Calculated properties

When Cd₄As₂S (space group P3m1) (-2% (0001) biaxial strain) is calculated with GGA-PBEsol, the density of states within about 0.2 eV of the Fermi energy is 0.113 states/eV per atom, the strain-induced change in total energy is 8.139 meV per atom and the mean in-plane stress (negative in compression) is -2.069 GPa.

When GeC₃O₈ (space group C2) is calculated with GGA-PBEsol, the effective mass of electrons is 0.87 m_0.

When LiCu₆Cd (space group P4/mmm) is calculated with GGA-PBEsol, the atomic volume is 12.3 Å3/atom.

When zinc blende aluminum phosphide is calculated with PBE+D3, the average ε∞ is 8.114, the orientationally averaged refractive index in the long-wavelength limit is 2.849 and the double refraction (ne − no) is 0.000. When it is measured, the electronic permittivity is 7.54 and the refractive index is 3 (zincblende, 298 K).

When TiMo₂Si₂C₅ (space group R3m) is calculated with GGA-PBE, the heat of formation is 0.07 eV per atom.

We ran GGA-PBE on MnFe₂Co₃ (space group Cmmm) and found that its theoretical density is 8.122 g/cm3, its avg. NN distance rNN is 2.465 Å, its length of lattice vector a is 4.047 Å, its lattice parameter b is 12.15 Å, its length of lattice vector c is 2.856 Å and its average of the 12 shortest interatomic distances from the Co site is 2.601 Å.

We ran r²SCAN on spinel cadmium gallate (+1% (001) biaxial strain) and found that its εs is 11.3.

When AgCuNiSn (space group Pmm2) is calculated with r²SCAN (remark: doubtful: it relaxed to a cell whose proportions differ from the given one's by over 8%), the atomic volume is 15.1 Å3/atom.

When Ba₂AlNbO₆ (barium aluminum niobate) (space group Fm3̄m) is calculated with HSE06@PBE, the calculated direct gap Eg,dir is 4.871 eV.

When cubic SrNbO₃ (under an applied pressure of 5 GPa) is calculated with RPBE (remark: without LO-TO splitting), the maximum zone-center phonon frequency (no LO-TO splitting) is 606 cm^-1.

When Zr₂N₂O (space group I4/mmm) is calculated with GGA-PBEsol (remark: doubtful), the reciprocal of the direction-averaged inverse hole effective mass is 0.652 m_0.

We ran DFT-LDA on La₃FeAl₂O₉ (space group P4/mmm) (-3% (001) biaxial strain) (remark: doubtful) and found that its net spin moment is 0.16 μ_B/atom.

We ran PET-OMAD-S (machine-learned potential) on ferroelectric lithium niobate (space group R3c) and found that its frequency of the lowest Γ-point optical mode (negative values denote imaginary frequencies) is 155.7 cm^-1.

We ran PBE+U on CoNi₂O₄ spinel (space group Fd3̄m) and found that its atomic volume is 10.1 Å3/atom.

We ran GGA-PBEsol on BVO₄ (space group I4̄) (ε_[110] = +1.6%, uniaxial) and found that its calculated direct gap Eg,dir is 2.973 eV.

When B7N2P3As2 (space group Imm2) is calculated with SCAN (remark: doubtful: it includes the strain energy of another functional's geometry), the heat of formation is -0.18 eV per atom.

When ThRh (space group Cmcm) is calculated with r²SCAN, the length of lattice vector a is 3.895 Å, the lattice parameter b is 11.60 Å, the length of lattice vector c is 4.111 Å, the theoretical density is 11.98 g/cm3 and the avg. NN distance rNN is 2.863 Å. In experiments on it, a = 3.866, b = 11.24, c = 4.22 Å (on the paper's own axes).

We ran GGA-PBEsol on Mn₃Cd₃O₈ (space group C2/m) (ε_[010] = -0.75%, uniaxial) (remark: doubtful) and found that its density of states within about 0.4 eV of the Fermi energy is 0.263 states/eV per atom and its spin polarization near the Fermi level is -24.27 %.

We ran GGA-PBEsol on ordered Si₀.₁₂₅Ge₀.₈₇₅ (space group P3m1) and found that its elastic stiffness c44 is 42.19 GPa.

When ordered Sc₀.₇₅In₀.₂₅N (space group Fmmm) is calculated with GGA-PBEsol, the energy relative to the Pmmm ordering is 2.245 meV per atom.

We ran GFN1-xTB (tight binding) on ordered Zr₀.₅Ti₀.₅Se₂ (space group I4̄m2) and found that its density of states within about 0.2 eV of the Fermi energy is 0.533 states/eV per atom.

We ran rSCAN on TaMnCoAl (space group F4̄3m) and found that its atomic volume is 12.8 Å3/atom.

When AlBNP (space group P6̄m2) (+2% (0001) biaxial strain) is calculated with PBE+D3, the strain-induced change in total energy is 19.93 meV per atom and the mean in-plane stress (negative in compression) is 10.32 GPa.

We ran AIREBO (force field) on a nanosheet of C (carbon) (in-plane uniaxial ε = -2%, ⊥ shortest lattice translation) and found that its frequency of the lowest Γ-point optical mode (negative values denote imaginary frequencies) is 522.1 cm^-1.

We ran WC on Mg₂SnGeO₆ (space group R3) (under an applied pressure of 8 GPa) and found that its calculated direct gap Eg,dir is 3.615 eV.

When NbTiO4 (space group Cmmm) is calculated with PET-OMat-S (machine-learned potential), the atomic volume is 11.5 Å3/atom.

When Fe₄N (tetrairon nitride) (space group R3̄m) is calculated with DFT-LDA, the density of states within about 0.2 eV of the Fermi energy is 1.361 states/eV per atom, the spin polarization near the Fermi level is 16.25 % and the largest local magnetic moment (spin contribution) is 2.161 μB. As measured, Fe4N (γ' antiperovskite, Pm-3m) has an ordered moment of 2.01 μB (for Fe, face-centre site Fe II).

We ran PBE+U on K₆TiMnO₇ (space group Pc) and found that its length of lattice vector a is 6.629 Å, its lattice parameter b is 9.302 Å, its length of lattice vector c is 11.37 Å and its β (conventional cell) is 123.2 deg.

We ran GGA-PBEsol on BaSrZr₂O₆ (space group Pmm2) and found that its heat of formation is -3.35 eV per atom.

We ran rev-vdW-DF2 on InP₂N₃ (space group P6/mmm) and found that its density of states within about 0.4 eV of the Fermi energy is 0.220 states/eV per atom.

When La₂FeAlO₆ (space group Fm3̄m) is calculated with GGA-PBEsol (remark: doubtful), the calculated electronic band gap is 0.00 eV.

We ran rVV10 on Re2S3Te (space group P3m1) and found that its net spin moment is 0.07 μ_B/atom.